| Crystal | Space group | System | observed | Functional | Remark | Result |
|---|---|---|---|---|---|---|
| trigonal GeSb2Te4 | - | (10-11) surface plane, 3.7 Å slab | - | DFT (PBE) | - | workfunction 4.9 eV |
| GaIn2AlO6 | R3, no. 146 | - | - | DFT (PBEsol) | - | elastic modulus C44 74.90 GPa; max. Γ phonon freq. (computed cell) 644.9 1/cm; energy of mixing ΔE_mix (reference states: In3GaO6 and Al3GaO6, both in space group R3) 46.34 meV/atom; Hill-averaged Poisson ratio 0.315; isotropic aggregate V_P 6.867 km s⁻¹; speed of sound (shear waves, polycrystal) 3.572 km s⁻¹ |
| GeSiO4 | Cmmm | (010) surface, 12.4 Å film | - | PBEsol+D3(BJ) | - | electron affinity 5.9 eV |
| Cu3AgCl4 | P-43m | - | - | DFT-LDA | doubtful: the gap is so narrow that the bands may be inverted | CBM effective mass 0.15 m0 |
| ZnSiN2 | R3m, no. 160 | neutral N self-interstitial (N_{i}), calculated in a cell of 28 atoms | - | DFT (PBEsol) | - | maximum host-atom displacement Δr_max 0.751 Å |
| MoWGe2Si2 | P4mm, no. 99 | Nb-for-W substitution (NbW), 1 of 4 replaced | - | SCAN | doubtful: it includes the strain energy of another functional's geometry | substitution energy -0.9 eV |
| WSiC2 | R3m, no. 160 | - | - | PET-OMat-S (machine-learned potential) | - | incompressibility 216 GPa |
| Al3Ga4P7 | R3m, no. 160 | Si-for-Ga substitution (SiGa) (site 1 of 4), 8.33% Si-doped | - | DFT (PBE) | - | cell parameter a 3.890 Å; c-axis lattice parameter 66.55 Å; doped-site bond distance d_avg, averaged over the 4 nearest neighbours 2.297 Å; atomic volume change ΔΩ/Ω_0 -0.491 % |
| Ta2CN | P3m1, no. 156 | neutral C vacancy (VC), 36-site supercell, all Δμ = 0 relative to the elemental phases | - | PET-OMat-S (machine-learned potential) | - | formation energy E_f 0.4 eV |
| TaMoS3Te | P3m1 | neutral Mo vacancy, 24-atom cell | - | PBE+D3(BJ) | - | average outward displacement of the defect's nearest neighbors 0.019 Å; maximum host-atom displacement Δr_max 0.088 Å |
| InAl3N2As2 | P3m1, no. 156 | - | - | MACE-MPA-0 (machine-learned potential) | - | elastic modulus C44 30.09 GPa; max. Γ phonon freq. (computed cell) 658.3 1/cm; Hill-averaged Poisson ratio 0.354; Vickers hardness H_V from an empirical formula 4.429 GPa; isotropic aggregate V_P 5.419 km s⁻¹; speed of sound (shear waves, polycrystal) 2.579 km s⁻¹ |
| NbTaLi2O6 | R3, no. 146 | neutral Nb vacancy (VNb), 40-site supercell, all Δμ = 0 relative to the elemental phases | - | WC | doubtful: it includes the strain energy of another functional's geometry | formation energy E_f 17.7 eV |
| 3R-WS2 | R3m, no. 160 | free-standing 2D crystal, 1 ML | - | HSE06@PBE | - | electron affinity 3.4 eV |
| Si3C | R3m, no. 160 | - | - | GFN1-xTB (tight binding) | doubtful: it relaxed to a cell whose proportions differ from the given one's by over 8% | N(E) within ~0.4 eV of E_F 0.123 states/eV per atom |
| YKF4 | - | slab model of the (11-20) surface, ca. 8 Å thick, in the ordered crystal's own setting, outermost K sites occupied by Na | - | DFT (PBE) | - | mean nearest-neighbour distance 2.236 Å; z_max − z_min of the atomic positions 6.109 Å; distance from a substituted site to the nearest host atom in the film 2.238 Å |
| ZnMgF4 | P-421m, no. 113 | Li-for-Zn substitution (LiZn), 1 of 4 replaced | - | DFT (PBE) | - | theoretical largest gap near E_F 5.284 eV; theoretical electronic gap between occupied and empty levels 0.000 eV |
| rhombohedral Sb2Se3 | - | free-standing 2D crystal, number of layers: 3 | bulk Sb2Se3 (phase not stated): band gap = 1.2 eV (direct, approximate) | r2SCAN+D3(BJ) | - | theoretical electronic band gap 0.4 eV |
| PbTaSe2 | P-6m2, no. 187 | (11-20) surface plane, 5.2 Å slab | - | DFT (PBE) | doubtful | N(E) within ~0.2 eV of E_F 0.656 states/eV per atom |
| Sn3SiGe2 | Imm2 | - | - | GFN1-xTB (tight binding) | - | Voigt–Reuss–Hill shear modulus 20.35 GPa; VRH-averaged elastic modulus E 55.31 GPa; max. Γ phonon freq. (computed cell) 346.0 1/cm; energy of mixing ΔE_mix (reference states: SnGe and SnSi, both in space group I-4m2) -23.80 meV/atom; Hill-averaged Poisson ratio 0.359; Vickers hardness H_V from an empirical formula 3.073 GPa |
| Mg2PbI3Br3 | Pm, no. 6 | - | - | TPSS | doubtful: it includes the strain energy of another functional's geometry | formation energy from the elements -1.2 eV/atom |
| Ir6YLuC4 | P6/mmm, no. 191 | - | - | SCAN | - | N(E) within ~0.4 eV of E_F 0.402 states/eV per atom |
| w-BN | - | (11-20) surface plane, 6.4 Å slab | BN (hexagonal (layered), P63/mmc): smallest direct gap = 6.42 eV (film, 300 K, photocurrent excitation spectroscopy) | DFT (PBEsol) | - | theoretical smallest valence-to-conduction band gap at the same k-point 3.949 eV |
| AlBN2 | - | Si substituting for B in a sheet, 1 in 8 | - | HSE06 hybrid DFT | - | E_vac − E_VBM 3.6 eV |
| L12 Ag3Mg | - | (111) surface plane, 4.7 Å slab | - | DFT (PBEsol) | doubtful | workfunction 4.1 eV |
| Na4AsBr | I4/mmm, no. 139 | Te-for-Br substitution (TeBr), 1 of 4 replaced | - | DFT-LDA | doubtful | total magnetization of the cell 0.406 μ_B; maximum local spin moment 0.141 μ_B |
| Sb4S3Te3 | P1, no. 1 | neutral Te vacancy (VTe) (site 3 of 3), 40-site supercell, all Δμ = 0 relative to the elemental phases | - | PBE+D3(BJ) | - | formation energy E_f 1.3 eV |
| Zr3HfO8 | Pmm2, no. 25 | - | - | DFT (PBE) | - | cell parameter a 3.617 Å; b-axis lattice constant 7.232 Å; c-axis lattice parameter 5.272 Å |
| TiHfO4 | C2, no. 5 | (100) surface plane, 4.9 Å slab | - | DFT (PBEsol) | - | E_surf 0.9 J/m^2 |
| 1T-SnSe2 | - | free-standing 2D crystal, number of layers: 2 | SnSe2 (P-3m1): electron affinity = 5.18 eV (n-type) | PBE+rVV10L | - | electron affinity 5.3 eV |
| FeCrB8 | P2/m, no. 10 | - | - | MACE-MPA-0 (machine-learned potential) | - | volume 7 Å3/atom |
| α-TiCl3 | - | neutral Ti vacancy (VTi), calculated in a cell of 32 atoms | - | DFT-LDA | doubtful | N(E) within ~0.4 eV of E_F 0.500 states/eV per atom; degree of spin polarisation around E_F 61.77 % |
| tetragonal ZrOS | P4/nmm | - | - | r2SCAN+D3(BJ) | - | theoretical electronic band gap 1.1 eV |